compound, space group, case, theory, result, measured
NiO, R3̄m, -, WC, theoretical maximum bandgap in the neighbourhood of the Fermi energy 0.842 eV; theoretical E_gap (HOMO-LUMO) 0.842 eV, "band gap = 3.5 eV (4 K, optical reflectivity)"
hexagonal La2O3, P-3m1, "Sr substituting for La, 16.7% Sr", PBE, theoretical maximum bandgap in the neighbourhood of the Fermi energy 4.208 eV; theoretical E_gap (HOMO-LUMO) 0.000 eV, undoped La2O3 (P-3m1): band gap = 6.0 eV
ordered Hf₀.₇₅Zr₀.₂₅O₂, I4̄2m, "neutral O vacancy (VO) (10-fold site), 24-atom simulation cell, with respect to the elemental phases", PBEsol, E_form 6.19 eV, -
CsCl-type AlPd(110) slab, -, 8.6 Å thick film, SevenNet-0 (machine-learned potential), specific surface energy 0.99 J/m2, -